Calculated properties

A (0001)-oriented surface of BaAu3Bi3 (No. 176) (d_slab = 9.6 Å) was studied in WC, where its near-Fermi-level density of states (DOS, window half-width ≈ 0.2 eV) equals 0.406 states/eV per atom.

A (11-20)-oriented surface of LaIrGe (No. 194) (d_slab = 4.3 Å) was studied in HISS (remark: doubtful: it includes the strain energy of another functional's geometry), where its surface energy per unit area equals 1.21 J m⁻².

Sb_{Sn} in Li2HgSnTe4 (No. 121) (site fraction 1/4) was studied in DFT-HSE06, where its theoretical max. energy gap near EF equals 0.567 eV and its theoretical occupied-unoccupied gap equals 0.000 eV.

A (001)-oriented surface of Sr4CaO5 (No. 87) (d_slab = 10.1 Å) was studied in r2SCAN+D3(BJ), where its electron affinity (EA) equals 0.79 eV.

Within optB88-vdW, NaO (No. 187) is found to have a mean atomic volume of 12.7 A^3/atom. In experiments on NaO (P-62m), the volume is 12.48 Å³/atom (diffraction).

Y3Cu4SiGe3 (Imm2) was studied in DFT-r2SCAN, where its near-Fermi-level density of states (DOS, window half-width ≈ 0.4 eV) equals 0.220 states/eV per atom and its energy relative to the composition-weighted average of Y3Cu4Si4 and Y3Cu4Ge4 in their Immm forms equals 2.395 meV atom⁻¹.

MnGe2 (No. 69) was studied in DFT-PBEsol, where its near-Fermi-level density of states (DOS, window half-width ≈ 0.4 eV) equals 0.500 states/eV per atom, its spin polarization near EF equals 46.61 %, its largest single-site spin moment (m_max) equals 1.152 μ_B, its magnetocrystalline anisotropy energy (MAE, easy axis positive) equals 0.013 meV atom⁻¹, its uniaxial magnetocrystalline anisotropy constant Ku (positive for easy axis) equals 0.159 MJ/m³ and its mL (most magnetic element) equals 0.011 μ_B.

Zn_{In} (next to 4 Sb) in In5P2AsSb2 (No. 22) (site fraction 1/15) was studied in DFT-r2SCAN, where its substitutional energy equals 0.36 eV.